When Zr2CS MAX phase (-1.5% equibiaxial strain in (10-10)) is calculated with DFT-r2SCAN, the c-axis lattice parameter is 12.02 Å, the crystal density is 6.186 g/cm³, the ⟨dNN⟩ is 2.396 Å, the shortest Zr nearest-neighbour distance is 2.307 Å, the longest Zr–neighbour distance in the first coordination sphere is 2.334 Å and the out-of-plane strain ε⊥ for the (10-10) orientation is 1.014 %. Experimentally, unstrained Zr2CS (MAX phase, P63/mmc) has a = 3.4, c = 12.13 Å. Experimentally, unstrained Zr2CS (P63/mmc) has a density of 6.2 g/cm³.
We ran DFT-r2SCAN on ordered Ba0.5Ca0.5O2 (C2/m) (remark: doubtful: two programs disagree under PBEsol) and found that its c-axis lattice parameter is 5.639 Å.
When infinite-layer NiLaO2 (-1% equibiaxial strain in (100)) is calculated with DFT-PBEsol, the c-axis lattice parameter is 3.322 Å, the crystal density is 7.636 g/cm³, the ⟨dNN⟩ is 2.085 Å, the shortest O nearest-neighbour distance is 1.922 Å, the longest O–neighbour distance in the first coordination sphere is 1.955 Å and the out-of-plane strain ε⊥ for the (100) orientation is 0.728 %. Experimentally, unstrained NiLaO2 (infinite-layer tetragonal, P4/mmm) has a = 3.958, c = 3.363 Å (300 K, powder XRD).
When ULi3O4 (I4/mmm) (+1% [100] uniaxial strain) is calculated with DFT-PBEsol, the c-axis lattice parameter is 8.354 Å, the crystal density is 6.454 g/cm³, the ⟨dNN⟩ is 2.063 Å, the shortest O nearest-neighbour distance is 1.998 Å, the longest O–neighbour distance in the first coordination sphere is 2.245 Å and the average transverse strain is -0.247 %.
When AsN (C2/m) is calculated with rev-vdW-DF2 (remark: doubtful), the c-axis lattice parameter is 8.949 Å.
We ran DFT-r2SCAN on Co2CaO6 (P-31m) (+2.25% [11-20] uniaxial strain) and found that its c-axis lattice parameter is 4.996 Å, its crystal density is 4.161 g/cm³ and its average transverse strain is -0.774 %.
When chalcopyrite CuBSe2 (I-42d) (-3% biaxial strain in the (100) plane) is calculated with DFT-HSE06, the c-axis lattice parameter is 9.291 Å, the crystal density is 5.869 g/cm³, the ⟨dNN⟩ is 2.138 Å, the shortest Se nearest-neighbour distance is 2.048 Å, the longest Se–neighbour distance in the first coordination sphere is 2.068 Å and the out-of-plane strain ε⊥ for the (100) orientation is 2.901 %.
When Mo2VTiO6 (R3) (+2.4% equibiaxial strain in (0001)) is calculated with DFT-r2SCAN (remark: doubtful: the cells may be in different spin or electronic states, so their differences needn't come from the stated change), the c-axis lattice parameter is 14.14 Å, the crystal density is 5.946 g/cm³, the ⟨dNN⟩ is 2.022 Å, the shortest O nearest-neighbour distance is 1.995 Å, the longest O–neighbour distance in the first coordination sphere is 2.109 Å and the out-of-plane strain ε⊥ for the (0001) orientation is -4.051 %.